Calculated properties

Crystal; Symmetry; System; Theory; Remark; Result; experiment
W2MoSi6; C222; -2.4% biaxial strain in the (010) plane; DFT (LDA); -; "length of lattice vector a 4.452 Å; b-axis length 8.022 Å; c 6.411 Å; theoretical density 9.170 g/cm^3; mean distance to the closest neighbouring atom 2.491 Å; minimum first-shell distance around Si 2.484 Å"; -
RhCuAl2; P4mm; -; DFT-PBE; -; "length of lattice vector a 3.260 Å; c 5.277 Å; theoretical density 6.528 g/cm^3; mean distance to the closest neighbouring atom 2.534 Å; minimum first-shell distance around Cu 2.533 Å; distance from copper to the furthest atom in its first coordination sphere 2.788 Å"; -
Nb2O2F3; C2/c; -; DFT-PBEsol; -; "length of lattice vector a 12.93 Å; b-axis length 5.160 Å; c 5.693 Å; theoretical density 5.099 g/cm^3; mean distance to the closest neighbouring atom 2.007 Å; β (conventional cell) 109.6 °"; b = 5.161 Å (X-ray diffraction, on the paper's own axes)
ilmenite-type ZnSnO3; -; -; DFT-PBEsol; -; "length of lattice vector a 5.315 Å; c 14.04 Å; theoretical density 6.731 g/cm^3; mean distance to the closest neighbouring atom 2.033 Å; minimum first-shell distance around Sn 2.049 Å; distance from tin to the furthest atom in its first coordination sphere 2.128 Å"; a = 5.284, c = 14.091 Å (ilmenite, powder X-ray diffraction)
Pd5Al3; Pbam; biaxially strained by -3% in the (010) plane; DFT-PBEsol; -; "length of lattice vector a 5.197 Å; b-axis length 10.82 Å; c 3.895 Å; theoretical density 9.298 g/cm^3; mean distance to the closest neighbouring atom 2.525 Å; minimum first-shell distance around Pd 2.477 Å"; "Pd5Al3 (Pbam): a = 5.35, b = 10.41, c = 4.03 Å (diffraction, on the paper's own axes); unstrained Pd5Al3 (Pbam): density 9.073 g/cm³ (X-ray)"
ordered Ge0.2Si0.8C; I-4m2; -; DFT-PBE; -; "length of lattice vector a 3.128 Å; c 22.10 Å; theoretical density 3.763 g/cm^3; mean distance to the closest neighbouring atom 1.907 Å; minimum first-shell distance around Ge 1.969 Å; distance from germanium to the furthest atom in its first coordination sphere 1.969 Å"; -
ZrMo3N4; P-3m1; -; DFT-r2SCAN; -; "length of lattice vector a 2.901 Å; c 11.51 Å; theoretical density 8.612 g/cm^3; mean distance to the closest neighbouring atom 2.184 Å; minimum first-shell distance around Mo 2.161 Å; distance from molybdenum to the furthest atom in its first coordination sphere 2.199 Å"; -
RbLiTa2O6; Fm-3m; at a pressure of 5 GPa; DFT-PBEsol; -; "length of lattice vector a 7.903 Å; theoretical density 7.404 g/cm^3; mean distance to the closest neighbouring atom 2.139 Å; minimum first-shell distance around Li 2.794 Å; distance from lithium to the furthest atom in its first coordination sphere 2.794 Å; volume change -2.287 %"; -
Cu2InAlO4; P-3m1; +3.6% [1-100] uniaxial strain; DFT-PBE; -; "length of lattice vector a 3.185 Å; c 11.58 Å; theoretical density 5.569 g/cm^3; mean distance to the closest neighbouring atom 1.913 Å; minimum first-shell distance around O 1.857 Å; distance from oxygen to the furthest atom in its first coordination sphere 2.097 Å"; -
Ba2ZrTiO6; Fm-3m; -1.5% uniaxial strain along [111]; DFT-r2SCAN; -; "length of lattice vector a 8.175 Å; theoretical density 6.199 g/cm^3; mean distance to the closest neighbouring atom 2.172 Å; minimum first-shell distance around Zr 2.103 Å; distance from zirconium to the furthest atom in its first coordination sphere 2.103 Å; average lateral strain 0.367 %"; -
InAlSb2; P-4m2; +1.5% biaxial strain in the (001) plane; DFT-PBEsol; -; "length of lattice vector a 4.549 Å; c 6.219 Å; theoretical density 4.973 g/cm^3; mean distance to the closest neighbouring atom 2.727 Å; minimum first-shell distance around Al 2.697 Å; distance from aluminum to the furthest atom in its first coordination sphere 2.697 Å"; -
Gd3Co3C; Fd-3m; -; PBE+U; -; length of lattice vector a 12.69 Å; -
InGaAlAs3; P3m1; -; DFT-PBE; -; "length of lattice vector a 4.154 Å; c 20.56 Å; theoretical density 4.716 g/cm^3; mean distance to the closest neighbouring atom 2.521 Å; minimum first-shell distance around As 2.497 Å; distance from arsenic to the furthest atom in its first coordination sphere 2.672 Å"; -
Y2AlBN4; Cm; -; DFT-r2SCAN; -; "length of lattice vector a 11.13 Å; b-axis length 3.449 Å; c 6.186 Å; theoretical density 4.269 g/cm^3; mean distance to the closest neighbouring atom 1.772 Å; β (conventional cell) 117.1 °"; -
TiPtSi2; Pmn21; -; DFT-PBE; -; "length of lattice vector a 3.567 Å; b-axis length 5.518 Å; c 6.308 Å; theoretical density 7.999 g/cm^3; mean distance to the closest neighbouring atom 2.528 Å; minimum first-shell distance around Si 2.511 Å"; -
ordered Hf0.5Ti0.5Mo; P2/m; at a pressure of 3 GPa; DFT-PBEsol; -; "length of lattice vector a 2.859 Å; b-axis length 4.323 Å; c 5.334 Å; theoretical density 10.64 g/cm^3; mean distance to the closest neighbouring atom 2.676 Å; minimum first-shell distance around Hf 2.716 Å"; -
TlTaS3; Pnma; +1.5% uniaxial strain along [100]; DFT-r2SCAN; -; "length of lattice vector a 9.465 Å; b-axis length 3.520 Å; c 14.32 Å; theoretical density 6.701 g/cm^3; mean distance to the closest neighbouring atom 2.512 Å; minimum first-shell distance around S 2.240 Å"; TlTaS3 (Pnma): a = 9.228, b = 3.503, c = 14.209 Å (diffraction, on the paper's own axes)
TlSbPF; R3m; -0.75% [1-100] uniaxial strain; rev-vdW-DF2; -; "length of lattice vector a 3.843 Å; c 22.23 Å; theoretical density 6.561 g/cm^3; mean distance to the closest neighbouring atom 2.599 Å; minimum first-shell distance around F 2.574 Å; distance from fluorine to the furthest atom in its first coordination sphere 2.576 Å"; -
AgCu4Al5; C2/m; -; DFT-PBE; -; "length of lattice vector a 12.35 Å; b-axis length 4.115 Å; c 7.103 Å; theoretical density 5.533 g/cm^3; mean distance to the closest neighbouring atom 2.506 Å; β (conventional cell) 124.3 °"; -
SrFe3NiB; P6/mmm; -; DFT-PBE; -; "length of lattice vector a 5.257 Å; c 6.945 Å"; -
ZrSi2O6; C222; -1.5% biaxial strain in the (100) plane; DFT-PBEsol; -; "length of lattice vector a 5.266 Å; b-axis length 9.770 Å; c 5.921 Å; theoretical density 2.654 g/cm^3; mean distance to the closest neighbouring atom 1.655 Å; minimum first-shell distance around Si 1.619 Å"; -
Ti5CN4; R-3m; biaxially strained by +2% in the (0001) plane; DFT-PBEsol; -; "length of lattice vector a 3.047 Å; c 36.07 Å; theoretical density 5.281 g/cm^3; mean distance to the closest neighbouring atom 2.124 Å; minimum first-shell distance around N 2.120 Å; distance from nitrogen to the furthest atom in its first coordination sphere 2.154 Å"; -
Ga4Al2N3As3; P3m1; biaxially strained by -1% in the (0001) plane; DFT-r2SCAN; -; "length of lattice vector a 3.563 Å; c 17.63 Å; theoretical density 5.138 g/cm^3; mean distance to the closest neighbouring atom 2.093 Å; minimum first-shell distance around Ga 1.941 Å; distance from gallium to the furthest atom in its first coordination sphere 2.409 Å"; -
4H-SrMnO3; -; biaxially strained by -4.5% in the (0001) plane; DFT-PBE; not the ground state; "length of lattice vector a 5.257 Å; c 9.409 Å; theoretical density 5.620 g/cm^3; mean distance to the closest neighbouring atom 2.033 Å; minimum first-shell distance around O 1.869 Å; distance from oxygen to the furthest atom in its first coordination sphere 1.907 Å"; unstrained SrMnO3 (4H, P63/mmc): a = 5.443, c = 9.07 Å
ordered NbAs0.375P0.625; Cm; -; DFT-r2SCAN; -; "length of lattice vector a 12.05 Å; b-axis length 3.376 Å; c 13.57 Å; theoretical density 7.035 g/cm^3; mean distance to the closest neighbouring atom 2.554 Å; β (conventional cell) 106.3 °"; -
ordered AlSe0.5S0.5; P3m1; biaxially strained by +1.5% in the (0001) plane; r²SCAN+D3(BJ); -; "length of lattice vector a 3.702 Å; c 32.01 Å; theoretical density 2.885 g/cm^3; mean distance to the closest neighbouring atom 2.389 Å; minimum first-shell distance around Al 2.347 Å; distance from aluminum to the furthest atom in its first coordination sphere 2.575 Å"; -
CsCdBr3; P63/mmc; +1% uniaxial strain along [0001]; DFT-PBEsol; -; "length of lattice vector a 7.606 Å; c 6.772 Å; theoretical density 4.747 g/cm^3; mean distance to the closest neighbouring atom 2.978 Å; minimum first-shell distance around Cd 2.772 Å; distance from cadmium to the furthest atom in its first coordination sphere 2.772 Å"; "unstrained CsCdBr3 (RbNiCl3 type, P63/mmc): a = 7.68, c = 6.73 Å (X-ray diffraction); unstrained CsCdBr3 (hexagonal, P63/mmc): density 4.77 g/cm³"
Hf5ZrN6; P-62m; +2.25% uniaxial strain along [0001]; DFT-PBE; -; "length of lattice vector a 5.460 Å; c 5.582 Å; theoretical density 12.30 g/cm^3; mean distance to the closest neighbouring atom 2.284 Å; minimum first-shell distance around N 2.279 Å; distance from nitrogen to the furthest atom in its first coordination sphere 2.311 Å"; -
Cu4SnSiO8; I-4; -; DFT-PBEsol; -; "length of lattice vector a 7.054 Å; c 6.803 Å; theoretical density 5.190 g/cm^3; mean distance to the closest neighbouring atom 1.829 Å"; -
YNbO4; P21/c; biaxially strained by -1.2% in the (001) plane; DFT-r2SCAN; -; "length of lattice vector a 5.765 Å; b-axis length 4.910 Å; c 5.830 Å; theoretical density 5.263 g/cm^3; mean distance to the closest neighbouring atom 2.004 Å; minimum first-shell distance around Y 2.190 Å"; unstrained YNbO4 (C2/c): density 5.52 g/cm³
GeSb2Te4; -; sheet; DFT-PBEsol; -; "length of lattice vector a 4.191 Å; mean distance to the closest neighbouring atom 2.947 Å; out-of-plane distance between the outermost atoms 10.92 Å"; -
ThCr2Si2-type PrCo2Si2; -; -; DFT-PBE; doubtful: the cell may not be fully relaxed; "length of lattice vector a 3.915 Å; c 10.04 Å; theoretical density 6.801 g/cm^3; mean distance to the closest neighbouring atom 2.442 Å; minimum first-shell distance around Si 2.285 Å; distance from silicon to the furthest atom in its first coordination sphere 2.285 Å"; -